DFT results

When LaCsSb₂O₇ in P4/mmm is calculated with SevenNet-l3i5 (machine-learned potential), the softest optical mode frequency at q = 0 (negative if unstable) is 42.92 cm-1. When GeSb in P4/mmm is calculated with DFT-PBE, the V/N is 25.4 Å³ per atom. When Ga₂Pd₂Sm in I4/mmm (uniaxial strain ∥ [100]: -2.4%) is calculated with DFT-PBE, the V/N is 19.5 Å³ per atom. In the lab, unstrained Ga2Pd2Sm (I4/mmm) shows a volume of 18.52 Å³/atom (298 K, diffraction). We ran PET-OMAD-S (machine-learned potential) on stishovite (SiO₂) in P4₂/mnm and found that its bulk elastic modulus is 281 GPa. In the lab, it shows a bulk modulus of 306 GPa (rutile type, single crystal, Brillouin scattering). When GaInSc₂O₆ in R3 (-2.25% (0001) biaxial strain, out-of-plane dimension fixed) is calculated with DFT-PBEsol, the ⟨d_NN⟩ is 1.985 angstrom, the min. In–1NN distance is 2.078 angstrom and the longest center-to-vertex distance in the In coordination polyhedron is 2.237 angstrom. We ran DFT-PBEsol on AlGa₂BAs₄ in P3m1 (ε = -4.5% along [1-100], all other strain components zero) (remark: without LO-TO splitting) and found that its highest Γ-point phonon frequency is 614 cm-1. When Pb8SSe4Te3 in P3m1 is calculated with DFT (LDA), the orientationally averaged effective hole mass (harmonic average) is 0.841 m_0. We ran DFT-PBE on NiCoSi₄ in R-3m ((10-10) biaxial strain, ε = +3%) and found that its strain along the (10-10) plane normal is -2.322 %. When In₅P₃As₂ in R3m (uniaxial strain ∥ [0001]: +1%) is calculated with GFN1-xTB (tight binding), the E(ε) − E(0) is 0.611 meV/atom and the stress along the uniaxial loading direction (positive for tension) is 0.739 GPa. When HfCdZnGeO₆ in R3 ((0001) biaxial strain, ε = +1.5%) is calculated with DFT-PBE, the strain along the (0001) plane normal is -1.449 %. When Hf2PtNiGe2 in P-4m2 (+1% biaxial strain in the (001) plane) is calculated with PET-MAD-S 1.6 (machine-learned potential), the V/N is 18.0 Å³ per atom. When TiNi₄SiO₈ in F-43m is calculated with PBE+U, the maximum local spin moment is 1.780 Bohr magnetons. We ran DFT (LDA) on InAl₃ in Pm-3m (+1.5% (111) biaxial strain, out-of-plane dimension fixed) and found that its electronic DOS in a window of about ±0.2 eV centered on the Fermi energy is 0.456 states/eV per atom, its mean Fermi velocity ⟨v_F⟩ is 12.06 10⁵ m/s and its average in-plane normal stress (+ tensile, − compressive) is 2.024 GPa. When HfTiSrBaO₆ in I-4 ((110) biaxial strain, ε = +1%) is calculated with DFT-PBEsol, the lattice parameter c is 8.152 angstrom, the crystallographic density D_x is 6.882 g cm⁻³, the ⟨d_NN⟩ is 2.136 angstrom, the min. Ti–1NN distance is 1.952 angstrom, the longest center-to-vertex distance in the Ti coordination polyhedron is 2.005 angstrom and the strain along the (110) plane normal is -0.597 %. We ran DFT-PBE on olivine Mg₂SiO₄ (under 7.5 GPa pressure) and found that its orientationally averaged effective hole mass (harmonic average) is 2.097 m_0. We ran GW (G0W0@LDA) on zinc-blende AlAs ((001) biaxial strain, ε = -1.5%) and found that its computed direct band gap is 2.385 eV. When unstrained AlAs (zincblende, F-43m) is measured, the smallest direct gap is 3.1 eV (low temperature).